Simulation summary

Calculations on Hf1 Pt2 Se8 Sn1 (P2/m, No. 10) (under biaxial strain of -1.5% in the (001) plane) with r2SCAN+rVV10 yield a calculated bandgap of 0.60 eV.
Calculations on ScMnSn (Pnma) with HSE06 hybrid DFT yield a calculated bandgap of 0.00 eV.
When Nb3Si (phase not stated) is measured, the band gap is 0 eV (a metal, no gap). Calculations on Nb3Si (I-4) with r2SCAN+SOC yield a calculated bandgap of 0.00 eV.
Calculations on Cd2 Pb3 S3 Se2 (Imm2, No. 44) with GW (G0W0@r2SCAN) yield a calculated bandgap of 1.49 eV.
Calculations on Ni1 Pt3 S4 (Fmmm, No. 69) with HSE06 hybrid DFT yield a calculated bandgap of 1.19 eV.
With HSE06 hybrid DFT, we obtain for As1 Cd1 Na1 O4 (I-4, No. 82) (fixed NaZnAsO4 cell) a calculated bandgap of 4.28 eV.
When InPO4 (orthorhombic, Cmcm) is measured, the band gap is 4.5 eV. With DFT (PBEsol), we obtain for indium phosphate (P6_222, No. 180) a calculated bandgap of 3.11 eV.
With r2SCAN0, we obtain for Al2 S2 Se3 (Cm, No. 8) a calculated bandgap of 3.59 eV.
Calculations on S4 Sc4 Si1 (Cc, No. 9) (fixed In4SiS4 cell) with HSE06 hybrid DFT (remark: doubtful: a control may not isolate what it is meant to, or may not be quite as described) yield a calculated bandgap of 0.94 eV.
With PBEsol0, we obtain for Al1 Fe3 In1 Si3 (P-1, No. 2) (under biaxial strain of +2% in the (001) plane) (remark: doubtful) a calculated bandgap of 1.55 eV.
In experiments on P (orthorhombic layered black phosphorus, Cmce), the band gap is 0.3 eV (electrical measurements). With r2SCAN+rVV10, we obtain for phosphorus (P2/m, No. 10) (remark: doubtful: the gap is so narrow that the bands may be crossed or inverted) a calculated bandgap of 0.14 eV.
Calculations on Hf3 N7 V4 (C2/m, No. 12) with vdW-DF2 yield a calculated bandgap of 0.00 eV.
With HSE03, we obtain for Cs2 Hg2 Te3 (C2/m, No. 12) (+4.5% shear, axes [100] and [010]) a calculated bandgap of 0.71 eV.
Calculations on a free-standing 2D crystal of ordered SnS0.5Se0.5 with DFT (PBEsol) yield a calculated bandgap of 0.92 eV.
With DFT-LDA, we obtain for Mg2HfBiO6 (R3) (+2.4% biaxial strain in the (0001) plane) a calculated bandgap of 0.00 eV.
Calculations on ordered AgIn0.5Ga0.5S2 (I-42m, No. 121) with WC yield a calculated bandgap of 0.33 eV.
With r2SCANh, we obtain for Br3 Cs1 In1 (R-3, No. 148) a calculated bandgap of 1.27 eV.
With r2SCAN meta-GGA, we obtain for Co6 Ni1 Ta2 Ti2 (P3m1, No. 156) a calculated bandgap of 0.00 eV.
With HSE06+D3(BJ), we obtain for HfPtTe4 (C2/m) a calculated bandgap of 0.00 eV.
Calculations on In2 O6 Sn1 Sr1 (R-3, No. 148) with HSE06 hybrid DFT yield a calculated bandgap of 3.88 eV.
Calculations on Ag1 Ga1 Pd1 Pt1 (P4mm, No. 99) with HSEsol yield a calculated bandgap of 0.00 eV.
When HgSe (F-43m) is measured, the band gap is 0.0 eV (zero-gap material). Calculations on NaCl-type mercury selenide with mBEEF yield a calculated bandgap of 0.00 eV.
With DFT (PBEsol), we obtain for C1 Cd2 La1 Os2 (P4/mmm, No. 123) a calculated bandgap of 0.00 eV.
Calculations on Cd5 S1 Se5 Zn1 (P3m1, No. 156) (under biaxial strain of -3% in the (0001) plane) with HSE06 hybrid DFT yield a calculated bandgap of 1.45 eV.
With r2SCAN meta-GGA, we obtain for Hf1 Mg1 O6 Sc2 (R3, No. 146) a calculated bandgap of 5.14 eV.
With PBEsol+D3(BJ), we obtain for Cd1 Hg2 S2 Se1 (Cmc2_1, No. 36) a calculated bandgap of 0.00 eV.
With LDA (VWN), we obtain for Pd5 Si1 V1 (P4/mmm, No. 123) a calculated bandgap of 0.00 eV.
Calculations on Bi1 Br1 Ca1 Te2 (C2/m, No. 12) with TASK yield a calculated bandgap of 2.11 eV.
Calculations on BaCaZnS3 (Cmcm) with HSE06 hybrid DFT yield a calculated bandgap of 3.16 eV.
Calculations on Hf1 Se6 W1 Zr1 (P312, No. 149) with HSE06 hybrid DFT yield a calculated bandgap of 0.00 eV.
Calculations on Ge3 S4 Te2 (P3m1, No. 156) (under biaxial strain of +0.5% in the (0001) plane) with HSE06+D3(BJ) yield a calculated bandgap of 0.00 eV.
Calculations on Sn6SSe4Te (P3m1) with DFT (PBEsol) yield a calculated bandgap of 0.00 eV.